We ran r²SCAN on SnGeO4 in P3121 and found that its ΔHf is -1.62 eV atom⁻¹.
Experiment gives SnS (Pnma) a smallest direct gap of 1.33 eV (orthorhombic layered, single crystal, 300 K, spectroscopic ellipsometry) and a density of 5.08 g/cm³ (orthorhombic). We ran HSE06+D3 on stannous sulfide in Pnma and found that its calculated minimum direct band gap is 1.21 eV, its crystallographic density Dx is 5.43 g/cc and its decomposition energy (negative if stable) is -101 meV/atom.
We ran HSE on Mg2CdZnSe4 in I-42m and found that its ΔHf is -1.11 eV atom⁻¹.
Measurements on B2O3 (amorphous) find a thermal conductivity of 0.58 W/(m K) (300 K). When alpha-B2O3 in P3121 is calculated with Boltzmann equation in r2SCAN, the off-diagonal fraction κOD/κL at room temperature (BTE, r2SCAN) is 4.35 %, the κL anisotropy (max/min) at room temperature from the r²SCAN phonon BTE is 2.19, the worst-direction phonon thermal conductivity kph at room temperature (Boltzmann transport, r2SCAN) is 4.97 W m-1 K-1, the average relative linewidth ⟨Γ/ω⟩ at room temperature from the r2SCAN phonon Boltzmann equation is 1.15 % and the Tr(κL)/3 (r2SCAN, T = 300 K) is 8.93 W m-1 K-1.